Calculated properties

Compound; Space group; Case; Functional; Remark; Result; observed
CrFe5Zn2; #139; -; rVV10; "doubtful; without LO-TO splitting"; highest Γ-point phonon frequency 271 cm^-1; -
Lu2OS2; P21/c; at 7.5 GPa; PET-MAD-S 1.6 (machine-learned potential); -; volume per atom 16.9 Å³ per atom; -
W2RuPd2Si4; #156; -; r²SCAN+rVV10; -; enthalpy of formation 0.04 eV atom⁻¹; -
CuPbF6; #163; -; SevenNet-0 (machine-learned potential); -; minimum optical phonon frequency ω_min at the Γ point (imaginary modes negative) 52.74 cm^-1; -
Li2PtF6; #225; -; SevenNet-0+D3(BJ) (machine-learned potential); -; minimum optical phonon frequency ω_min at the Γ point (imaginary modes negative) -257.5 cm^-1; -
Ga2TeSe2; #1; -2.4% biaxial strain in the (001) plane; r²SCAN; -; computed energy band gap 1.50 eV; -
CdCN2; #166; -; revTPSS; -; volume per atom 13.5 Å³ per atom; volume = 13.10 Å³/atom (diffraction)
Ni5AlSe2; #139; +1.5% biaxial strain in the (001) plane; r²SCAN+rVV10; -; volume per atom 14.5 Å³ per atom; -
Mg3La4Ge; P4/mmm; +1.5% biaxial strain in the (110) plane, other dimensions held; r²SCAN; -; "density of states N(E) averaged over approximately EF ± 0.2 eV 0.958 states/eV per atom; strain energy 3.850 meV/atom; ⟨σ∥⟩ (tension positive) 1.348 GPa"; -
Hf4Ru3Zn; #123; -; PBEsol; -; volume per atom 16.7 Å³ per atom; -
Ga2Al4N3P3; #8; +1% biaxial strain in the (100) plane; PBEsol; -; volume per atom 15.2 Å³ per atom; -
YLuAl2O6; #164; -; CAM-B3LYP; -; computed energy band gap 8.64 eV; -
Zr6CrSb2; #189; -1.5% uniaxial strain along [1-100], other dimensions held; HISS; -; computed energy band gap 0.00 eV; -
BiNiO3; #74; -; WC; -; "density of states N(E) averaged over approximately EF ± 0.2 eV 0.399 states/eV per atom; spin polarisation near the Fermi level -8.65 %; maximum spin magnetic moment on a single atom 0.395 μB"; BiNiO3 (P-1): ordered moment = 1.76 μB (for Ni, 5 K, neutron powder diffraction)
In3B2Sb5; #12; -; r²SCAN; -; average of the 6 shortest interatomic distances from the B site 2.545 Å; -
MoAu4; #12; -1% biaxial strain in the (010) plane; r²SCAN; -; magnetic moment per atom 0.00 μB per atom; -
Pt2In; #194; -1% biaxial strain in the (0001) plane; r²SCAN; -; "density of states N(E) averaged over approximately EF ± 0.2 eV 0.249 states/eV per atom; strain energy 4.491 meV/atom; ⟨σ∥⟩ (tension positive) -4.344 GPa"; -
Ag2TaNbO6; #146; -; HSE06; -; "computed lowest direct band-gap energy E_dir 3.648 eV; mh* (harmonic average over directions) 1.728 m0"; -
PdSn3P4; #121; -; SCAN; -; computed energy band gap 0.00 eV; -
TaNbSn4; I422; +4.5% biaxial strain in the (110) plane; r²SCAN; -; volume per atom 23.8 Å³ per atom; -
TiSnSSe3; #8; -; LDA; -; computed energy band gap 0.00 eV; -
BiGaO3; R-3c; -; MS0; -; computed energy band gap 2.57 eV; -
Pd5Ag2Te; #107; -; r²SCAN; -; enthalpy of formation -0.15 eV atom⁻¹; -
CoRhCl6; #148; at 6 GPa; r²SCAN+SOC; doubtful: the run may have ended in a false, metastable or unconverged electronic or spin state; "density of states N(E) averaged over approximately EF ± 0.2 eV 0.678 states/eV per atom; maximum spin magnetic moment on a single atom 2.588 μB; maximum on-site orbital magnetic moment (absolute value) 0.078 μB"; -
Mg4Zn3CdSe8; #5; -; HSE06; -; enthalpy of formation -1.12 eV atom⁻¹; -
cubic K2ReCl6; -; +1.5% uniaxial strain along [001]; evGW@r²SCAN; not the ground state; computed energy band gap 4.75 eV; -
ZnO2; #205; -; LDA; -; volume per atom 9.2 Å³ per atom; -
MnNi5; C2/m; -; PBEsol+DMFT; -; "max. long-lived d moment (PM state) 3.254 μB; max. d-shell μ_inst 3.475 μB"; -
Co5PtAl6; #65; -; EAM (force field); without LO-TO splitting; highest Γ-point phonon frequency 333 cm^-1; -
Sc4Co2PdZn; #166; no spin; PBEsol; -; "unit cell dimension a 4.493 Å; lattice constant c 22.10 Å; ρ 6.053 g/cm3; mean NN distance 2.750 Å"; -
Ag3AuCd2O8; #2; -2.4% biaxial strain in the (010) plane; r²SCAN; -; "strain energy 9.072 meV/atom; ⟨σ∥⟩ (tension positive) -4.726 GPa"; -
PtCo3Al4; #123; -; PBEsol; -; minimum optical phonon frequency ω_min at the Γ point (imaginary modes negative) 69.47 cm^-1; -